Calculated properties

When Sc2PBi (P6_3/mmc) (+0.5% biaxial strain parallel to (11-20)) is calculated with PET-OMAD-S (machine-learned potential), the energy relative to the unstrained cell is 0.385 meV/atom and the mean in-plane stress, positive in tension is 0.557 GPa.
When AlInGaBAs4 (Pm) is calculated with r2SCAN, the mean distance from As to its nearest neighbour is 2.225 Å.
We ran PBEsol on MoTa5 (C2/m) (remark: without LO-TO splitting) and found that its highest zone-center phonon is 206 cm-1.
When LiLuS2 (R-3m) is calculated with r2SCAN, the volume is 19.4 Å³/atom.
When Ti2Zr2Se3S5 (Cm) is calculated with r2SCAN+D3(BJ) (remark: doubtful: the cell and its end members may not have kept one structure), the energy of mixing from ZrTiS4 and ZrTiSe4 in the P2/m structure is 8.468 meV/atom.
We ran PBEsol on ZrNi2Sn (Fm-3m) and found that its volume is 15.1 Å³/atom. Experiment gives it a volume of 15.45 Å³/atom (diffraction).
We ran r2SCAN on TiAs (P63/mmc) (+4.5% uniaxial strain along [11-20], other dimensions held) and found that its mean distance to the nearest neighbour is 2.578 Å, its shortest distance from Ti to its first shell of neighbours is 2.552 Å and its longest distance from Ti to its first shell of neighbours is 2.689 Å.
We ran r2SCAN on In2Ga3As4Sb (Cm) and found that its formation energy is -0.37 eV/atom.
We ran HSE06+BSE on Zn2AcPN4 (I-42m) (under biaxial strain of +2.25% in the (100) plane, other dimensions fixed) and found that its refractive index at 589 nm with excitons is 2.596.
We ran PBEsol on Cd2MgSeTe2 (Cm) (remark: doubtful) and found that its mean electronic relative permittivity is 7.293, its mean lattice thermal conductivity at 300 K is 4.024 W/(m K), its mean lattice thermal conductivity at 300 K with a single isotope of each element is 4.085 W/(m K) and its long-wavelength refractive index (mean over directions) is 2.700.
When Y4Te3S4 (C2/m) ([100], [010] shear strain component = +2.4%) is calculated with HISS, the computed smallest direct gap is 2.408 eV.
When WAlLaO6 (P312) is calculated with PBEsol (remark: without LO-TO splitting), the highest zone-center phonon is 804 cm-1.
We ran HSE06 on Mo3P (Pm-3n) and found that its volume is 14.0 Å³/atom. Experimentally, Mo3P (I-42m) has a volume of 14.46 Å³/atom (173 K, diffraction).
When Zn3Pd (Cmcm) is calculated with PBEsol, the density of states within about 0.2 eV of the Fermi level is 0.318 states/eV per atom.
We ran rev-vdW-DF2 on LuYLaF3Br6 (Cm) and found that its energy of mixing from YLu2F3Br6 and La2YF3Br6 in the C2/m structure is 1.777 meV/atom.
When Hf3RuZn2 (P4/mmm) is calculated with r2SCAN, the resistivity from phonons at 300 K (in the basal plane) is 35.22 μΩ cm, the resistivity from phonons at 300 K (along c) is 21.91 μΩ cm, the electron-phonon coupling constant λ is 0.114 and the electrons' mean free path at 300 K is 14.89 nm.